Simulation summary

[MACE-MPA-0 (machine-learned potential)] Rh2CoCu2Al5 (space group Amm2, no. 38): volume = 13 Å³/atom
[r2SCAN] Ti2TaMoCo12 (space group Fmm2) (remark: doubtful): volume = 12 Å³/atom
[SOGGA] LaYCu2Hf4N8 (space group Amm2, no. 38): volume = 12 Å³/atom
[SevenNet-0 (machine-learned potential)] FeRu3Al12 (space group Amm2, no. 38): volume = 17 Å³/atom
[PBEsol] RuNi2Cu2Al5 (space group Amm2, no. 38): volume = 12 Å³/atom
[r2SCAN] chalcopyrite-type BeSiP2: volume = 17 Å³/atom
[r2SCAN+D3(BJ)-ATM] Ba2MgSn6 (space group P-3m1, no. 164): volume = 30 Å³/atom
[HSE06] Nb4MoNi (space group P4/mmm): volume = 16 Å³/atom
[PBEsol] Co4Ni3Pt3 (space group Cmmm, no. 65) (remark: doubtful: it relaxed to a cell whose proportions differ from the given one's by over 8%): volume = 12 Å³/atom
[r2SCAN+SOC] chalcopyrite ZnSnN2 (space group I-42d, no. 122): volume = 13 Å³/atom
[r2SCAN+rVV10] YCo2Ge2 (space group I4/mmm, no. 139): volume = 15 Å³/atom
[PBEsol] CeGaO3 (space group Pnma, no. 62): volume = 12 Å³/atom
[MACE-MPA-0+D3(BJ) (machine-learned potential)] GaAlInN3 (space group Cc, no. 9): volume = 12 Å³/atom
[PET-OMat-S (machine-learned potential)] TiVGe (space group P4/nmm, no. 129): volume = 15 Å³/atom
[PET-OMAD-S (machine-learned potential)] YTa2Ge2 (space group I4/mmm, no. 139): volume = 19 Å³/atom
[r2SCAN+D4] B4P2AsSb (space group R3m, no. 160): volume = 14 Å³/atom
[PET-MAD-S 1.6 (machine-learned potential)] Nb3In (space group Pm-3n): volume = 19 Å³/atom; vs experiment: volume = 18.64 Å³/atom (diffraction)
[PET-OMat-S (machine-learned potential)] HfNb2Ge (space group Cmcm, no. 63): volume = 19 Å³/atom
[HSE06] ordered Ta0.2Nb0.8 (space group I4/m, no. 87): volume = 18 Å³/atom
[PBEsol] Fr5Br2I3 (space group C2/m): volume = 55 Å³/atom
[CHGNet 0.3.0 (machine-learned potential)] In2NAs (space group Pmc21): volume = 22 Å³/atom
[r2SCAN] Ta3Co2Cu (space group P4/mmm): volume = 14 Å³/atom
[PBEsol] Ti3MoCo2Si2Ge (space group Pm, no. 6): volume = 13 Å³/atom
[PBEsol] VFe2Pt9 (space group P4/mmm, no. 123): volume = 14 Å³/atom
[PBEsol] TiCo3Al2 (space group Cmmm, no. 65): volume = 12 Å³/atom
[SevenNet-l3i5 (machine-learned potential)] PtIn (space group Pm-3m, no. 221): volume = 18 Å³/atom
[MACE-MPA-0 (machine-learned potential)] ordered SrMo0.5W0.5O4 (space group I-4m2, no. 119): volume = 18 Å³/atom
[LDA] K2CuIrH6 (space group P-3m1, no. 164): volume = 13 Å³/atom
[r2SCAN] WO3 (space group R-3c, no. 167) (remark: doubtful: two programs disagree under PBEsol): volume = 13 Å³/atom; vs experiment: WO3 (P21/c): volume = 13.24 Å³/atom (diffraction)
[MACE-MPA-0 (machine-learned potential)] NiCo2Ge2 (space group P-6m2) (remark: not the ground state): volume = 13 Å³/atom
[r2SCAN] ordered Cd1.5Hg2.5BeSTe4 (space group Pm, no. 6): volume = 31 Å³/atom
[r2SCAN+D3(BJ)] HfZr2S6 (space group P-31m): volume = 23 Å³/atom